At the DFT (PBEsol) level, the calcium beryllium phosphide CaBe2P2 [P-3m1] shows a volume of 15.6 Å³/atom.

According to r2SCAN+rVV10, Ag2CuSbTe4 [I-42m] (-1% uniaxial strain along [100]) has a volume of 30.7 Å³/atom.

According to PET-OMat-S (machine-learned potential), Fe3Co2Pd intermetallic [P2/m] has a volume of 12.4 Å³/atom.

At the hybrid DFT (HSE06) level, samarium oxysulfide [P-3m1] shows a volume of 17.6 Å³/atom. Measurements on it find a volume of 17.64 Å³/atom (diffraction).